Simulation summary

With DFT-PBEsol, we obtain for Ca4Ir2Pt2AlGa (C2) an atomic volume of 20.3 A^3/atom.
With DFT-PBEsol, we obtain for AlCuAgNi (#47) an atomic volume of 13.0 A^3/atom.
With PET-OMat-S (machine-learned potential), we obtain for TiMo (Pmmn) an atomic volume of 16.2 A^3/atom.
Calculations on AuVTi2 (#123) with DFT-PBEsol yield an atomic volume of 15.4 A^3/atom.
Calculations on Hf4C2GeZn (#187) with DFT-PBEsol yield an atomic volume of 15.7 A^3/atom.
Calculations on SnHf3S7Se (#156) with rev-vdW-DF2 yield an atomic volume of 22.6 A^3/atom.
Calculations on Ru3MnGe4 (#146) with DFT-PBEsol yield an atomic volume of 13.8 A^3/atom.
With DFT-r2SCAN, we obtain for orthorhombic bismuth selenide (+1.5% (001) biaxial strain) an atomic volume of 30.3 A^3/atom. Measurements on unstrained Bi2Se3 (Pnma) find a volume of 28.11 Å³/atom (diffraction).
With DFT-r2SCAN, we obtain for Zn2NaCsP2 (#99) an atomic volume of 24.4 A^3/atom.
With DFT-HSE06, we obtain for AgRbF6 (#166) an atomic volume of 17.2 A^3/atom.
Calculations on Al3Co4Ta (#123) with DFT-PBEsol yield an atomic volume of 11.8 A^3/atom.
With DFT-r2SCAN, we obtain for Co2YGe2 (#139) an atomic volume of 15.5 A^3/atom.
With DFT-r2SCAN, we obtain for Ti3CoPd2Ge3 (Amm2) an atomic volume of 14.9 A^3/atom.
Calculations on Ni5V (#65) (+1.5% strain applied along the [001] axis) with DFT-r2SCAN yield an atomic volume of 10.8 A^3/atom.
Calculations on Pt4FeNi3 (#123) with HISS yield an atomic volume of 13.9 A^3/atom.
Calculations on CrTi2Zr2N5 (#8) (spiral order, spins rotating in 120° steps) with DFT-PBEsol yield an atomic volume of 10.1 A^3/atom.